DFT results

orthorhombic lanthanum indate; PBE; unit-cell parameter a 6.011 angstrom; b-axis lattice constant 8.346 angstrom; lattice constant c 5.770 angstrom; theoretical density 6.924 g/cm³; mean nearest-neighbour distance 2.232 angstrom; minimum nearest-neighbour distance 2.188 angstrom [observed: a = 5.94, b = 8.216, c = 5.723 Å (295 K, diffraction, on the paper's own axes)]
PbS (lead sulphide), two-dimensional crystal; PBEsol; unit-cell parameter a 4.170 angstrom; mean nearest-neighbour distance 2.665 angstrom; thickness d from the bottommost to the topmost atom 2.797 angstrom; mean nearest-neighbour (NN) distance of sulfur for a coordination number of 5 2.894 angstrom